First-principles data

tetragonal HfZrMo (#107) was studied in MACE-MPA-0 (machine-learned potential), where its mean atomic volume equals 20.3 Å3/atom.

Within r²SCAN+SOC, the (111) surface plane of cubic RuIr3 (#221) (8.8 Å film) is found to have a surface formation energy of 2.55 J/m².

Within rVV10, a nanosheet of monoclinic TeSe2 (#5) (3 layers) (remark: doubtful) is found to have an effective mass of electrons of 0.37 m_e.

Within MS-B86bl, the (010) surface plane of orthorhombic Cu7Zn2Ga2 (#44) (5.4 Å film) (remark: doubtful) is found to have a DOS within ~0.2 eV of E_F of 0.405 states/eV per atom.

Within r²SCAN+D3(BJ), a nanosheet of trigonal H2P2ZrO6 (#147) (1 layer) is found to have an electron affinity of 1.80 eV.

The (010) surface plane of monoclinic Si2C (#10) (7.7 Å film) was studied in BLYP (remark: doubtful: it includes the strain energy of another functional's geometry), where its surface formation energy equals 1.73 J/m².

Within PBEsol, Sb(Te) in tetragonal Ba2OTe (#129) (12.5% Sb) is found to have a total magnetization of the cell of 1 μ_B and a maximum local spin moment of 0.243 μ_B.

Within HSE12s, tetragonal Co4Pt5Cu (#123) (remark: doubtful: it relaxed to a cell whose proportions differ from the given one's by over 8%) is found to have a DOS within ~0.4 eV of E_F of 0.280 states/eV per atom, a spin polarisation near the Fermi level of -28.30 % and a maximum local spin moment of 2.652 μ_B.

The (001) surface of TaNb10 (C2/m) (14.1 Å film) was studied in r2SCAN, where its DOS within ~0.2 eV of E_F equals 1.090 states/eV per atom.

Ni(Cu) in tetragonal SrAuCuSi2 (#119) (1 in 5) was studied in HSE06, where its DOS within ~0.4 eV of E_F equals 0.294 states/eV per atom.

Within PBEsol, the (101) surface plane of tetragonal Co2Ni (#141) (10.3 Å film) is found to have a magnetic moment per atom of 1.37 μ_B/atom.

Within r²SCAN+D3(BJ), P substituting for S (next to 1 Mo and 2 W) in SnW2MoS8 (Pmm2) (1 in 16) is found to have a lattice parameter a of 3.269 Å, a unit cell dimension b of 12.03 Å, a c-axis lattice parameter of 5.838 Å, a mean distance between the dopant and its 3 nearest neighbours of 2.437 Å and a volume change per atom of -0.641 %.

The (110) surface plane of tetragonal Nb5Mo (#123) (4.6 Å film) was studied in r²SCAN+SOC, where its surface formation energy equals 2.39 J/m².

Within r²SCAN+D3(BJ), the (001) surface of CsO4Br (I41/amd) (14.8 Å film) is found to have an electron affinity of 3.33 eV.

Au substituting for Pt (site 2 of 4) in TiPt4Ni3Si8 (Pm) (1 in 8) was studied in LDA, where its DOS within ~0.4 eV of E_F equals 0.437 states/eV per atom.

Within PET-OMat-S (machine-learned potential), a neutral Al-on-Ga antisite (site 2 of 3) in InGa3Al4N8 (P1) (32-atom cell, from the pure elements) is found to have a defect formation energy of -1.85 eV.

Within HSE06, the (001) surface plane of orthorhombic Co4Ni (#71) (18.3 Å film) is found to have a work function Φ of 4.08 eV.

Within LDA, a nanosheet of orthorhombic WMoS4 (#35) (2 layers) is found to have an electron affinity of 4.37 eV.

Within LDA, Fe substituting for Mg in Mg2C3 (Pnnm) (1 in 16) (remark: doubtful) is found to have a calculated largest E_g near the Fermi energy of 0.320 eV.

Within HSE06, the (010) surface of Pb3SSe2 (P21/m) (8.5 Å film) is found to have a calculated energy gap of 1.83 eV.

rhombohedral GaAl3P3Bi (#160) was studied in HSE06, where its formation energy from the elements equals -0.42 eV/atom.

Within PBEsol, the (010) surface plane of monoclinic CuGeSiP3 (#8) (7.5 Å film) is found to have a DOS within ~0.2 eV of E_F of 0.249 states/eV per atom.

Measurements on GeP (C2/m) find a formation enthalpy of -24.3 kJ/mol (give or take 0.016, relative to white phosphorus, at 298 K, from the dissociation pressure). rhombohedral GeP (#166) was studied in MS1 (remark: doubtful: it includes the strain energy of another functional's geometry), where its formation energy from the elements equals 0.00 eV/atom.

Ga substituting for C in KAgCO3 (Ibca) (1 in 4) was studied in SevenNet-0 (machine-learned potential), where its substitutional energy equals 2.13 eV.

Within HSE06, monoclinic K2PbZrTe4 (#10) is found to have a calculated largest E_g near the Fermi energy of 0.752 eV and a calculated electronic gap between occupied and empty levels of 0.752 eV.

Within HSE06, the (10-10) surface plane of hexagonal MoCo2 (#194) (4.0 Å film) is found to have a DOS within ~0.2 eV of E_F of 0.351 states/eV per atom, a spin polarisation near the Fermi level of -11.51 % and a maximum local spin moment of 2.019 μ_B.

Y(Ir) in CuAu-type NbIr (1 in 16) was studied in MACE-MPA-0 (machine-learned potential), where its substitutional energy equals 2.82 eV.

The (110) surface plane of orthorhombic Cd2ZnSSe2 (#36) (18.6 Å film) was studied in r²SCAN+D4, where its ionization potential equals 5.72 eV.

Within optB88-vdW, La(Y) (next to 2 Ir and 4 Te) in orthorhombic Y4IrTe3 (#65) (1 in 16) is found to have a DOS within ~0.4 eV of E_F of 0.609 states/eV per atom.

Se(Br) in tetragonal Sr4BiTe2Br (#139) (1 in 4) was studied in PBEsol, where its calculated largest E_g near the Fermi energy equals 0.899 eV and its calculated electronic gap between occupied and empty levels equals 0.000 eV.

Within r²SCAN+SOC, Zr substituting for Ta in TaMoN (P4/nmm) (1 in 8) is found to have a DOS within ~0.4 eV of E_F of 0.256 states/eV per atom.

Pb(Si) in Mn5Si3-type Zr5Si3 (16.7% Pb) was studied in r2SCAN, where its lattice parameter a equals 8.085 Å, its c-axis lattice parameter equals 5.632 Å, its mean distance between the dopant and its 11 nearest neighbours equals 3.030 Å and its volume change per atom equals 3.753 %.